Simulation summary

At the MACE-MPA-0 (machine-learned potential) level, the neutral V$_{\mathrm{N}}$ defect (site 3 of 3) in Hf$_{3}$Zr$_{2}$C$_{2}$N$_{3}$ (I4mm, No. 107) (50-atom supercell, elemental reference states) shows a formation energy of 3.66 eV.
According to r2SCAN+D3(BJ)-ATM, vanadium incorporated on the Hf sublattice in Hf$_{2}$CSn (R$\bar{3}$m, No. 166) (site fraction 1/14) has a density of states within about 0.4 eV of the Fermi level of 0.473 states/eV per atom.
According to DFT (PBEsol), the (100) surface of Cd2SnSiAs4 (I-4) (6.0 Å film) has an electron affinity of 3.84 eV.
At the DFT (PBEsol) level, ordered Ga$_{0.8}$Al$_{0.2}$As$_{0.8}$Sb$_{0.2}$ (R3m, No. 160) shows an elastic constant C44 of 34.20 GPa, a Poisson's ratio (Hill average) of 0.257, a Vickers hardness (empirical estimate) of 5.678 GPa, a longitudinal speed of sound in a polycrystal of 4.765 km/s, a transverse speed of sound in a polycrystal of 2.725 km/s and an elastic Debye temperature of 313.2 K.
At the GAM level, Rb2TiF5 (Immm) shows a density of states within about 0.4 eV of the Fermi level of 0.379 states/eV per atom, a spin polarisation near the Fermi level of 99.91 % and a largest spin moment on one atom of 0.932 μB.
At the hybrid DFT (HSE06) level, the neutral V$_{\mathrm{N}}$ defect (next to 4 B) in AlBN$_{2}$ (P$\bar{4}$m2, No. 115) (32-site supercell) (remark: doubtful) shows a net spin moment of the cell of 0.250 μB and a largest spin moment on one atom of 0.025 μB.
According to DFT (PBEsol), the monoclinic CoGeO$_{3}$ (001) surface (9.9 Å thin film) has a largest spin moment on one atom of 2.515 μB.
According to PET-OMat-S (machine-learned potential), the BaPd$_{2}$Au (10$\bar{1}$0) surface (R$\bar{3}$m, No. 166) (8.0 Å thin film) has a surface energy of 0.91 J/m2.
At the hybrid DFT (HSE06) level, MgHg2ZnTe4 (R3m) shows a calculated widest gap near the Fermi level of 0.745 eV and a calculated gap between filled and empty levels of 0.745 eV.
At the DFT (r2SCAN) level, Sn substituting for P in Cs3BP2 (C2/c) (1 in 8) shows a calculated widest gap near the Fermi level of 1.085 eV and a calculated gap between filled and empty levels of 0.347 eV.
In experiments on bulk Sb2S3 (Pnma), the smallest direct gap is 1.72 eV (single crystal, direct, optical absorption). According to HSE06@PBE, a 2D form of stibnite Sb$_{2}$S$_{3}$ (Pnma, No. 62) (2 monolayers) has a calculated smallest direct gap of 2.109 eV.
At the hybrid DFT (HSE06) level, the F$_{\mathrm{O}}$ defect (3-fold site) in SrMgS$_{2}$O$_{8}$ (R$\bar{3}$, No. 148) (site fraction 1/24) shows a substitution energy of 1.28 eV.
Measurements on RhBi2 (P21/c) find a volume of 24.14 Å³/atom (diffraction). At the DFT (PBEsol) level, beta-RhBi$_{2}$ shows a volume of 24.9 Å³/atom.
According to HSEsol, the Fe$_{\mathrm{Ge}}$ defect in Ga$_{2}$GeO$_{5}$ (Pnnm, No. 58) (site fraction 1/4) (remark: doubtful) has a calculated widest gap near the Fermi level of 1.825 eV.
According to DFT (PBEsol), the neutral V$_{\mathrm{P}}$ defect (site 2 of 2) in ordered Ga$_{0.4}$Al$_{0.6}$P$_{0.4}$Sb$_{0.6}$ (R3m, No. 160) (40-site supercell) (remark: doubtful) has a net spin moment of the cell of 0.173 μB and a largest spin moment on one atom of 0.015 μB.
At the HSE03 level, the neutral Zn$_{\mathrm{Ag}}$ defect (11-fold site) in Ag$_{6}$ZnSn$_{2}$ (Immm, No. 71) (27-site supercell) shows a density of states within about 0.4 eV of the Fermi level of 0.277 states/eV per atom.